DFT results

CaPbCdO2Cl2 (space group Cm) by r2SCAN meta-GGA -> volume 20.8 Å³/atom
B19 TiPt (space group Pmma) by PET-OMat-S (machine-learned potential) -> volume 15.7 Å³/atom [experiment: TiPt (Pm-3m): volume = 16.26 Å³/atom (diffraction)]
In3AsSb2 (space group P-4m2) by DFT (PBEsol) -> volume 32.4 Å³/atom
MgZnHgO3 (space group P2/m), +2% uniaxial deformation along [001] by WC -> volume 11.9 Å³/atom
MgNbRh2 (space group P4/mmm) by r2SCAN meta-GGA -> volume 15.4 Å³/atom
w-boron nitride by r2SCAN meta-GGA -> volume 5.9 Å³/atom [experiment: BN (F-43m): volume = 5.91 Å³/atom (diffraction)]
alpha-Si3N4 (space group P31c) by r2SCAN+SOC -> volume 10.4 Å³/atom [experiment: volume = 10.49 Å³/atom (diffraction)]
VBiO5 (space group C2/c) by r2SCAN+D3(BJ) -> volume 15.4 Å³/atom